{"compound": "cubic InAg2Sc", "space_group": "Fm-3m, No. 225", "method": "revTPSS", "density of states within about 0.2 eV of the Fermi energy [states/eV per atom]": 0.376, "⟨vF⟩ [10⁵ m/s]": 6.255}
{"compound": "hexagonal ordered Hf0.5Ti0.5C", "space_group": "P-6m2, No. 187", "method": "GGA-PBEsol", "calculated density [g/cm^3]": 9.476, "average nearest-neighbor distance ⟨dNN⟩ [Å]": 2.171, "a-axis lattice constant [Å]": 3.245, "lattice parameter c [Å]": 4.812, "mean distance d_avg of the 12 nearest atoms from the C site [Å]": 2.598}
{"compound": "ZrHfO4", "space_group": "R-3m", "method": "GGA-PBEsol", "volume per atom [Å^3/atom]": 11}
{"compound": "tetragonal CaO2", "space_group": "I4/mmm, No. 139", "system": "using the SrO2 cell parameters", "method": "GGA-PBEsol", "computed minimum vertical band gap [eV]": 2.657}
{"compound": "AlB2-type YSi2", "system": "+1% (0001) biaxial strain", "method": "GGA-PBEsol", "volume per atom [Å^3/atom]": 19, "experiment": "unstrained YSi2 (P6/mmm): volume = 17.71 Å³/atom (diffraction)"}
{"compound": "orthorhombic CuPtAsS2", "space_group": "Cmc21, No. 36", "method": "GGA-PBEsol", "volume per atom [Å^3/atom]": 17, "experiment": "volume = 17.45 Å³/atom (diffraction)"}
{"compound": "orthorhombic NbTa2HfO8", "space_group": "Imm2, No. 44", "system": "-2% uniaxial strain parallel to [010]", "method": "r²SCAN", "largest Ta–ligand distance in the first coordination shell [Å]": 2.081, "mean transverse strain ε_trans [%]": 0.497}
{"compound": "orthorhombic VTiSi4", "space_group": "Amm2, No. 38", "system": "[001] axis strained by +3%, remaining dimensions unchanged", "method": "GGA-PBE", "density of states within about 0.2 eV of the Fermi energy [states/eV per atom]": 0.548, "E_strain [meV per atom]": 6.032, "uniaxial stress (tension positive) [GPa]": 4.879}